optB88-vdW gives rhombohedral ordered In0.4Al0.6P(11-20) [R3m] (4.0 Å film) an ionization potential of 6.02 eV.
r2SCAN+rVV10 predicts that a Co_Cu center in orthorhombic Rh2PtCuAl8 [C222] (1 in 4) (remark: doubtful: the cells may differ in a second way, such as a distortion that only some of them made, so their differences needn't come from the stated change) has a DOS near E_F (about ±0.4 eV) of 0.344 states/eV per atom.
HSE03 predicts that a Ga_Al center in tetragonal MgY2Al [P4/mmm] (1 in 8) has a DOS near E_F (about ±0.4 eV) of 0.603 states/eV per atom.
M06-SX predicts that Ca3SiO [Imma] has a computed largest eigenvalue gap in the neighborhood of the Fermi level of 0.642 eV and a computed energy gap between occupied and unoccupied states of 0.642 eV. Experimentally, it has a band gap of 0.87 eV (powder, diffuse reflectance).